{"formula": "Mg3HgIr2Cu6", "sg": "R3m", "xc": "DFT-PBEsol", "bulk modulus B_0 [GPa]": 138}
{"formula": "AgZn2AlTe4", "sg": "I-42m", "case": "at 1.5 GPa", "xc": "PET-MAD-S 1.6+D3(BJ) (machine-learned potential)", "lowest optical-branch frequency at the BZ center (negative for an imaginary mode) [1/cm]": 37.46}
{"formula": "TiSi2C3", "sg": "P3m1", "case": "at 5 GPa", "xc": "r²SCAN0", "calculated VBM–CBM gap [eV]": 2.8}
{"formula": "Rb2LiIrCl6", "sg": "I4/m", "xc": "PET-MAD-S 1.6 (machine-learned potential)", "remark": "doubtful; without LO-TO splitting", "highest-frequency Γ mode without LO–TO splitting [1/cm]": 340}
{"formula": "PbCd4TeSe4", "sg": "Cm", "xc": "hybrid DFT (HSE06)", "calculated VBM–CBM gap [eV]": 2.0}
{"formula": "AuZn5", "sg": "P-62m", "case": "-1.5% biaxial strain in the (0001) plane, other dimensions held", "xc": "DFT (r2SCAN)", "average nearest-neighbor distance ⟨d_NN⟩ [Å]": 2.692, "minimum distance from Zn to its nearest neighbors [Å]": 2.686, "longest Zn bond length in the first coordination shell [Å]": 2.795}
{"formula": "Al6As5N", "sg": "P31m", "xc": "PET-OMat-S+D3(BJ) (machine-learned potential)", "isotropic aggregate V_P [km/s]": 6.129, "polycrystalline transverse sound velocity [km/s]": 3.376, "Debye temperature from elastic constants [K]": 412.7}
{"formula": "Ba2BiInS5", "sg": "Cmc21", "xc": "PET-MAD-S 1.6 (machine-learned potential)", "lowest optical-branch frequency at the BZ center (negative for an imaginary mode) [1/cm]": 34.00}
{"formula": "Cu4Sn2Se3STe2", "sg": "P1", "xc": "MACE-MPA-0+D3(BJ) (machine-learned potential)", "remark": "without LO-TO splitting", "highest-frequency Γ mode without LO–TO splitting [1/cm]": 295}
{"formula": "Sr4BeCdP2As2", "sg": "Pm", "xc": "MACE-MPA-0 (machine-learned potential)", "formation energy [eV atom⁻¹]": -0.8}
{"formula": "Au3SbSe4", "sg": "I-42m", "xc": "DFT (r2SCAN)", "remark": "without LO-TO splitting", "highest-frequency Γ mode without LO–TO splitting [1/cm]": 182}
{"formula": "Hg2Be2SSe3", "sg": "P3m1", "xc": "DFT-PBEsol", "formation energy [eV atom⁻¹]": -0.4}
{"formula": "Ga3Al", "sg": "Pm-3m", "xc": "rSCAN", "electronic density of states near the Fermi level (within about 0.2 eV) [states/eV per atom]": 0.405}
{"formula": "Pb6CdTe7", "sg": "I4/mmm", "xc": "MACE-MPA-0 (machine-learned potential)", "average volume per atom [A^3/atom]": 35}
{"formula": "In3GaSbAs3", "sg": "Amm2", "case": "+3.6% biaxial strain in the (100) plane, other dimensions held", "xc": "hybrid DFT (HSE06)", "total energy per atom referenced to zero strain [meV atom⁻¹]": 30.95, "average in-plane normal stress (+ tensile, − compressive) [GPa]": 4.023}
{"formula": "Sr2GaSi", "sg": "C2", "xc": "SG4", "calculated VBM–CBM gap [eV]": 0.0}
{"formula": "ScIn2AlO6", "sg": "C2/m", "xc": "HSE12s", "calculated lowest direct bandgap [eV]": 3.596}
{"formula": "CrGe4", "sg": "Im-3m", "xc": "DFT-PBEsol", "average volume per atom [A^3/atom]": 18}
{"formula": "BaMgO2", "sg": "P4/nmm", "xc": "DFT (LDA)", "calculated lowest direct bandgap [eV]": 2.944}
{"formula": "BeZnTe2", "sg": "Pmn21", "xc": "SG4", "total (electronic + ionic) dielectric constant": 10}
{"formula": "AuGeAs2", "sg": "C2/m", "xc": "DFT (r2SCAN)", "formation energy [eV atom⁻¹]": 0.1}
{"formula": "Sc5YO9", "sg": "P31m", "xc": "DFT-PBEsol", "average volume per atom [A^3/atom]": 11}
{"formula": "RuCu3", "sg": "Pmmm", "xc": "DFT-PBEsol", "room-temperature resistivity [μΩ·cm]": 12}
{"formula": "CaCuTeF", "sg": "P4/nmm", "case": "+1.5% biaxial strain in the (001) plane", "xc": "hybrid DFT (HSE06)", "calculated lowest direct bandgap [eV]": 2.588, "total energy per atom referenced to zero strain [meV atom⁻¹]": 2.487, "average in-plane normal stress (+ tensile, − compressive) [GPa]": 1.359}
{"formula": "Cd3Be2Se2Te3", "sg": "R3m", "xc": "DFT (r2SCAN)", "average volume per atom [A^3/atom]": 28}
{"formula": "Cd2Ge2P3Sb", "sg": "C2", "xc": "DFT (r2SCAN)", "average of the 4 shortest interatomic distances from the Ge site [Å]": 2.419}
{"formula": "TiNbC2", "sg": "Pmm2", "case": "on the lattice of WNbC2", "xc": "hybrid DFT (HSE06)", "calculated VBM–CBM gap [eV]": 0.0}
{"formula": "In3GaAlP5", "sg": "R3m", "xc": "GFN1-xTB (tight binding)", "remark": "without LO-TO splitting", "highest-frequency Γ mode without LO–TO splitting [1/cm]": 382}
{"formula": "CoPt5Fe2", "sg": "I4/mmm", "xc": "DFT-PBEsol", "elastic stiffness c13 [GPa]": 190.7, "elastic stiffness c33 [GPa]": 351.5, "elastic stiffness c44 [GPa]": 134.1, "max. atomic spin moment m_s [Bohr magnetons]": 3.122, "polycrystalline Poisson's ratio ν (Hill average)": 0.305, "isotropic aggregate V_P [km/s]": 4.808}
{"formula": "MgPdGa", "sg": "P-6m2", "xc": "BEEF-vdW", "average volume per atom [A^3/atom]": 17}
{"formula": "NbRuNiCu", "sg": "Pmmm", "xc": "hybrid DFT (HSE06)", "electronic density of states near the Fermi level (within about 0.2 eV) [states/eV per atom]": 0.170, "average Fermi velocity [10⁵ m/s]": 5.011, "Voigt–Reuss–Hill shear modulus [GPa]": 103.7, "modulus of elasticity (Hill average) [GPa]": 270.1, "polycrystalline Poisson's ratio ν (Hill average)": 0.303, "isotropic aggregate V_P [km/s]": 6.054}
{"formula": "strontium peroxide", "sg": "Cmcm", "case": "+1.5% uniaxial strain along [001]", "xc": "DFT-PBEsol", "average volume per atom [A^3/atom]": 17, "experiment": "unstrained SrO2 (I4/mmm): volume = 13.76 Å³/atom (diffraction)"}